With PET-MAD-S 1.6 (machine-learned potential), we obtain for OsYNaH6 in F-43m, cubic (remark: without LO-TO splitting) a maximum zone-center phonon frequency (no LO-TO splitting) of 2035 cm^-1.
Calculations on VTa5 in P4/mmm, tetragonal (+3% uniaxial strain along [110]) with r2SCAN (remark: without LO-TO splitting) yield a maximum zone-center phonon frequency (no LO-TO splitting) of 213 cm^-1.
With HSE06, we obtain for HgGeSb2 in R-3m, rhombohedral (on the lattice of InGeSb2) (remark: without LO-TO splitting) a maximum zone-center phonon frequency (no LO-TO splitting) of 125 cm^-1.
With PET-OMAD-S (machine-learned potential), we obtain for Al2GaNAs2 in Imm2, orthorhombic (remark: without LO-TO splitting) a maximum zone-center phonon frequency (no LO-TO splitting) of 687 cm^-1.
With SevenNet-l3i5 (machine-learned potential), we obtain for CoCu2 in P-3m1, trigonal (remark: without LO-TO splitting) a maximum zone-center phonon frequency (no LO-TO splitting) of 282 cm^-1.
Calculations on V5Ge in Cmmm, orthorhombic (at 10 GPa) with PBEsol (remark: without LO-TO splitting) yield a maximum zone-center phonon frequency (no LO-TO splitting) of 356 cm^-1.
With MACE-MPA-0 (machine-learned potential), we obtain for TiSiC2 in P-4m2, tetragonal (-2% uniaxial strain along [001]) (remark: without LO-TO splitting) a maximum zone-center phonon frequency (no LO-TO splitting) of 623 cm^-1.
Experiment gives CsI (Pm-3m) at ambient pressure a highest zone-centre phonon of 63.7 cm⁻¹ (give or take 1.7). Calculations on B2 CsI (at 1 GPa) with PBEsol (remark: without LO-TO splitting) yield a maximum zone-center phonon frequency (no LO-TO splitting) of 70 cm^-1.
With rVV10, we obtain for SiTe2 in Ibam, orthorhombic (+0.75% biaxial strain in the (001) plane) (remark: without LO-TO splitting) a maximum zone-center phonon frequency (no LO-TO splitting) of 381 cm^-1.
With r2SCAN, we obtain for Nb2Mg2O7 in C2/m, monoclinic (remark: without LO-TO splitting) a maximum zone-center phonon frequency (no LO-TO splitting) of 923 cm^-1.
Calculations on Sn5GeSi3C in Cm, monoclinic (at 0.5 GPa) with PBEsol (remark: without LO-TO splitting) yield a maximum zone-center phonon frequency (no LO-TO splitting) of 546 cm^-1.
With PBEsol, we obtain for Hf3N4 in R-3m, rhombohedral (remark: without LO-TO splitting) a maximum zone-center phonon frequency (no LO-TO splitting) of 729 cm^-1.
Calculations on OsAsSe in P21/c, monoclinic with PET-MAD-S 1.6 (machine-learned potential) (remark: without LO-TO splitting) yield a maximum zone-center phonon frequency (no LO-TO splitting) of 298 cm^-1.
With r2SCAN+D3(BJ), we obtain for RhBr3 in C2/m (at 4 GPa) (remark: without LO-TO splitting) a maximum zone-center phonon frequency (no LO-TO splitting) of 266 cm^-1.
With PBEsol, we obtain for CuAgTi2 in P4mm, tetragonal (remark: without LO-TO splitting) a maximum zone-center phonon frequency (no LO-TO splitting) of 305 cm^-1.
With HSE06, we obtain for CdSb2 in I4122, tetragonal (remark: without LO-TO splitting) a maximum zone-center phonon frequency (no LO-TO splitting) of 183 cm^-1.